DFT results

Calculations on a (11-20) slab of CaCd2As2 (P-3m1, no. 164) (8.7 Å thick) with r2SCAN (remark: doubtful: it includes the strain energy of another functional's geometry) yield a surface energy of 0.73 J/m².
Calculations on KCaCO3F (P-6m2, no. 187) with r2SCAN yield a ΔEf of -2.64 eV atom⁻¹.
Calculations on sellaite (MgF2) with PBEsol yield an a-axis lattice constant of 4.639 angstrom and a unit-cell parameter c of 3.062 angstrom. As measured, it has a = 4.623, c = 3.052 Å (tetragonal, 298 K).
Calculations on a neutral Sb-on-Bi antisite in monoclinic BiSbO4 (C2/c) (36-atom cell, from the pure elements) with PBE yield a formation energy E_f of -0.04 eV.
Calculations on a neutral missing Ga atom (VGa) (4-fold site) in Ga2CS (R3m, no. 160) (28 atoms per supercell) with PBE+D3(BJ) (remark: doubtful: the moment doesn't fit the electron count, so bands are partly filled on this k-mesh) yield a net spin magnetic moment per cell of 0.806 μB and a highest spin moment of any atom of 0.810 μB.
Calculations on a thin film exposing the (11-20) face of CdGeN2 (thickness t ≈ 8 Å (ordered-cell indices), Pb substitution at the outermost Cd sites) with PBEsol yield an E_vac − E_CBM of 4.16 eV.
With revPBE+D3(BJ), we obtain for the (11-20) surface of CaAl2Ge2 (P-3m1) (8.4 Å film) an E_vac − E_CBM of 3.39 eV.
Calculations on a neutral B interstitial (B_i) in Hf4Al2CN (P-3m1, no. 164) (pure-element reservoirs, 32-atom supercell) with PET-OMAD-S (machine-learned potential) yield a formation energy E_f of 0.07 eV.
With MACE-MPA-0 (machine-learned potential), we obtain for InGa3Al2P6 (C2, no. 5) an incompressibility of 83 GPa.
Calculations on a 2D sheet of InS (P63/mmc, no. 194) (4-layer) with PBE0@PBE yield a calculated minimum vertical band gap of 2.431 eV. In experiments on bulk InS (orthorhombic, Pnnm), the smallest direct gap is 2.58 eV (single crystal, 10 K, optical absorption).
With PBE, we obtain for MoPt2-type VNi2 a density of states within about 0.2 eV of the Fermi energy of 0.843 states/eV per atom and an avg. Fermi velocity vF of 3.515 10⁵ m/s.
With LDA, we obtain for a 2D sheet of epsilon-InSe (P-6m2, no. 187) (1-layer) (remark: doubtful: it includes the strain energy of another functional's geometry) a ΔEf of -0.43 eV atom⁻¹.
Calculations on a neutral missing O atom (VO) (next to 2 Hf and 1 Sn) in HfSnO4 (Cmmm, no. 65) (+3% biaxial strain in the (001) plane ({001} in the parent tetragonal cell), 24-atom supercell, referenced to the pure elements) with PBE (remark: doubtful: it includes the strain energy of another functional's geometry) yield a formation energy E_f of 4.27 eV.
With rev-vdW-DF2, we obtain for tetragonal FeTe (P4/nmm, no. 129) a calculated energy band gap of 0.00 eV.
Calculations on a (10-10) slab of Hf2S (P63/mmc, no. 194) (11.6 Å thick) with PBEsol yield a surface energy of 2.24 J/m².
Calculations on Cd3SSeTe (P3m1) with PET-OMat-S+D3(BJ) (machine-learned potential) yield a ΔEf of -0.50 eV atom⁻¹.
Calculations on neutral interstitial Mn (Mn_i) in MnZrO3 (R-3, no. 148) (40 atoms per supercell) with PBEsol yield a net spin magnetic moment per cell of 3 μB and a highest spin moment of any atom of 3.913 μB.
Calculations on a neutral Li interstitial in SnSiGe2 (P3m1) (36-atom cell) with PBEsol yield a density of states within about 0.4 eV of the Fermi energy of 0.140 states/eV per atom.
With PBEsol, we obtain for the (010) surface of Zn2SiO4 (Pbam) (9.4 Å film) an E_vac − E_CBM of 3.67 eV.
With PBEsol+D3(BJ), we obtain for a 2D sheet of SnSSe (C2/m, no. 12) (1-layer) an E_vac − E_CBM of 5.31 eV.
Calculations on the (10-10) surface of ZrVC2 (R-3m) (3.6 Å film) with PBE (remark: doubtful: it includes the strain energy of another functional's geometry) yield a surface energy of 2.59 J/m².
With PBE, we obtain for a neutral Ga antisite on the P site (GaP) in ordered Ga0.2Al0.8P0.2As0.8 (R3m, no. 160) (40 atoms per supercell) a mean outward relaxation of the nearest neighbours around the defect of 0.103 angstrom and a maximum host-atom displacement of 0.127 angstrom.
Calculations on a (11-20) slab of KSn2AsBr2 (P-6m2, no. 187) (4.2 Å thick) with HSE06 yield a calculated energy band gap of 1.77 eV.
Calculations on ordered RbCd4As1.5P1.5 (P2/m, no. 10) with PBEsol (remark: doubtful: it includes the strain energy of another functional's geometry) yield a ΔH_mix relative to RbCd4As3 (R-3m) and RbCd4P3 (R-3m) of 2.935 meV/atom.
Calculations on a (001) slab of cotunnite SrF2 (11.1 Å thick) with PBE0@PBE yield a calculated minimum vertical band gap of 8.851 eV.
With PBE, we obtain for ordered Cd0.5Zn0.5O (Pmn21, no. 31) a calculated minimum vertical band gap of 0.145 eV.
Calculations on a (100) slab of Sr2CuO3 (Immm, no. 71) (3.6 Å thick) with PET-OMat-S (machine-learned potential) yield a surface energy of 0.81 J/m².
Calculations on antifluorite Na2S (Fm-3m, no. 225) with PBE+D3 (remark: doubtful: it includes the strain energy of another functional's geometry) yield a ΔEf of -1.22 eV atom⁻¹. Experiment gives it a formation enthalpy of -364.8 kJ/mol, or -1.26 eV/atom (298 K).
Calculations on the (010) surface of Ta3Ti (Cmmm) (9.3 Å film) with revPBE yield a vacuum work function of 4.56 eV.
Calculations on As replacing Si (AsSi) in TiPtSi (Pnma, no. 62) (dopant: As, 25%) with PW91 (remark: doubtful) yield a net spin magnetic moment per cell of 0.290 μB and a highest spin moment of any atom of 0.063 μB.
Calculations on a (11-20) slab of NiTeSe (P3m1, no. 156) (5.5 Å thick) with r²SCAN+rVV10 (remark: doubtful: it includes the strain energy of another functional's geometry) yield a surface energy of 0.86 J/m².
With MACE-MPA-0+D3(BJ) (machine-learned potential), we obtain for a 2D sheet of ordered Zr0.75Ti0.25Se2 (remark: doubtful: the cell and its end members may not have kept one structure) a mixing enthalpy ΔH_mix with respect to TiSe2 and ZrSe2 in the same 2D structure of 15.15 meV/atom.